Q: What does DFT (r2SCAN) give for InGa2Al2P5 [I-4m2] (on the lattice of InGa2Al2As5) (remark: without LO-TO splitting)?
A: The highest optical phonon frequency at Γ is 406 1/cm.

Task: estimate the DFT (r2SCAN) result for KRbH₂F₄ [I422, no. 97] (remark: without LO-TO splitting).
Answer: highest optical phonon frequency at Γ 1367 1/cm

Task: estimate the DFT (PBEsol) result for cubic double perovskite strontium aluminum niobate (+0.8% uniaxial strain along [110]) (remark: without LO-TO splitting).
Answer: highest optical phonon frequency at Γ 834 1/cm

Q: What does DFT (r2SCAN) give for Cu₂Tl₂STe₃ [C2, no. 5] (remark: without LO-TO splitting)?
A: The highest optical phonon frequency at Γ is 284 1/cm.

Task: estimate the SevenNet-l3i5 (machine-learned potential) result for L12 TiPd3 [Pm-3m] (-1.5% biaxial strain in the (111) plane) (remark: without LO-TO splitting).
Answer: highest optical phonon frequency at Γ 230 1/cm

Task: estimate the DFT (PBEsol) result for CN [Pnnm, no. 58] (+1% biaxial strain in the (010) plane) (remark: without LO-TO splitting).
Answer: highest optical phonon frequency at Γ 1303 1/cm
As measured, unstrained CN (Pbca) has a highest zone-centre phonon of 2340 cm⁻¹ (20 K, Raman spectroscopy).

Task: estimate the hybrid DFT (HSE06) result for TaZnBi [I4/mmm, no. 139] (remark: without LO-TO splitting).
Answer: highest optical phonon frequency at Γ 180 1/cm

Task: estimate the SevenNet-0 (machine-learned potential) result for DyMn₂GeSi [I4mm, no. 107] (remark: without LO-TO splitting).
Answer: highest optical phonon frequency at Γ 337 1/cm